DFT results

| Compound | Space group | Case | experimental value | Method | Remark | Result |
|---|---|---|---|---|---|---|
| NbMo | Cmmm | -1.5% (100) biaxial strain | - | SCAN | - | volume per atom 16.3 Å³/atom |
| Sn3SiO8 | P2 | +3% strain along [100], no Poisson relaxation | - | PBEsol | - | electron effective mass 0.19 mₑ |
| SiPBr | Ima2 | fixed SiPI cell | - | HSE06 | - | calculated Eg 1.91 eV |
| SnGeS3Se | P1 | -1.5% (001) biaxial strain | - | rSCAN | - | calculated smallest direct gap 2.296 eV |
| hexagonal MoTe2 | - | +2% biaxial strain in (0001), no Poisson relaxation | unstrained MoTe2 (2H, P63/mmc): band gap = 1.0 eV (bulk, indirect) | GW (G₀W₀@LDA) | - | calculated Eg 0.95 eV |
| AsFeO3 | R3m | under +4.5% shear between [1-100] and [0001] | - | PBE | - | average nearest-neighbor distance 1.865 Å; shortest bond length from O to its first coordination sphere 1.846 Å; largest O–ligand distance in the first coordination shell 1.942 Å |
| AuIn2 | R3m | - | - | PBE | - | density of states N(E) averaged over approximately EF ± 0.2 eV 0.439 states/eV per atom; Fermi velocity averaged over the Fermi surface 10.65 10⁵ m/s |
| BaZrO2Se | P4/mmm | at 10 GPa | - | PBEsol | - | relative change in volume ΔV/V0 -7.731 % |
| Sr2CrReO6 | Fm-3m | +1% (001) biaxial strain | - | PBE | doubtful | mass per unit volume 6.852 g/cm3; average nearest-neighbor distance 2.133 Å; shortest bond length from Sr to its first coordination sphere 2.787 Å; largest Sr–ligand distance in the first coordination shell 2.810 Å; out-of-plane strain normal to (001) -0.704 % |
| Sn3GeO8 | P2/m | - | - | rev-vdW-DF2 | doubtful: it includes the strain energy of another functional's geometry | formation enthalpy -1.83 eV/atom |
| CuGa2Al3O8 | Cm | - | - | SevenNet-l3i5 (machine-learned potential) | - | volume per atom 11.1 Å³/atom |
| Mg4AsI5 | P-62m | - | - | SevenNet-l3i5 (machine-learned potential) | - | K0 24 GPa |
| D022 TaAl3 | - | uniaxial strain ε = +1% along [001] | - | PET-OMat-S (machine-learned potential) | without LO-TO splitting | highest-frequency Γ mode without LO–TO splitting 348 cm-1 |
| EuZn3Si3 | P6_3/mmc | - | - | PBE+U | - | magnetization M 1.03 μB/atom |
| NbSiC2 | P3m1 | - | - | r2SCAN | - | formation enthalpy -0.08 eV/atom |
| PbCdS2 | P3m1 | pressurized to 3 GPa | - | PBE | - | electron effective mass 0.40 mₑ |
| Ga2SiTe | P3m1 | +1% biaxial strain in the (0001) plane | - | LDA | without LO-TO splitting | highest-frequency Γ mode without LO–TO splitting 371 cm-1 |
| GdTlIn8Se6 | I4/m | - | - | PBE+U | - | a-axis lattice constant 8.709 Å; lattice constant c 12.50 Å |
| Hf2ZrMoN4 | P3m1 | uniaxial strain ε = +0.8% along [11-20] | - | PET-OMAD-S (machine-learned potential) | - | volume per atom 11.4 Å³/atom |
| Hf2S3Se | P3m1 | fixed Mo2S3Se cell | - | LDA | - | density of states N(E) averaged over approximately EF ± 0.2 eV 0.430 states/eV per atom |
| TaNbW2Mo2 | Amm2 | +1.6% biaxial strain in the (100) plane | - | MACE-MPA-0 (machine-learned potential) | - | elastic strain energy 14.28 meV per atom; average in-plane stress (tensile positive) 8.349 GPa |
| Mg2ZnO3 | P-3m1 | uniaxial strain ε = +0.8% along [0001] | - | HSE06@PBE | - | calculated Eg 4.94 eV |
| Hf2GeSiO8 | I-4 | - | - | MACE-MPA-0 (machine-learned potential) | - | K0 223 GPa |
| LuYAl2O6 | P4/mmm | pressurized to 4 GPa | - | r2SCAN | - | calculated smallest direct gap 4.200 eV |
| CdGe2I6 | P-3m1 | - | - | rev-vdW-DF2 | - | calculated Eg 1.80 eV |
| rock-salt PbTe | - | - | volume = 33.61 Å³/atom (298 K, diffraction) | LDA | - | volume per atom 32.1 Å³/atom |
| Ga3N2Sb | P3m1 | - | - | LDA | doubtful | density of states N(E) averaged over approximately EF ± 0.4 eV 0.216 states/eV per atom |
| delafossite AuAlO2 | R-3m | - | - | revPBE | doubtful: it includes the strain energy of another functional's geometry | formation enthalpy -1.48 eV/atom |
| GaAs | - | uniaxial strain ε = -1.5% along [111] | unstrained GaAs (F-43m): highest zone-centre phonon = 268.2 cm⁻¹ (far-infrared ellipsometry) | PBE+D3(BJ) | without LO-TO splitting | highest-frequency Γ mode without LO–TO splitting 273 cm-1 |
| K4ZnHgCl8 | Pm | - | - | r2SCAN | - | electron effective mass 0.89 mₑ |
| GeSi7 | I-42m | - | - | PET-MAD-S 1.6 (machine-learned potential) | - | C44 66.83 GPa; Hill-averaged Poisson ratio 0.237; Vickers hardness (empirical model) 8.164 GPa; polycrystalline longitudinal elastic wave velocity vl 7.581 km s⁻¹; polycrystalline shear wave velocity 4.450 km s⁻¹; Debye temperature derived from elastic moduli 536.9 K |
| Cu3TaAs2I2 | Cmm2 | -1.5% (010) biaxial strain | - | HSE06 | - | calculated Eg 1.05 eV |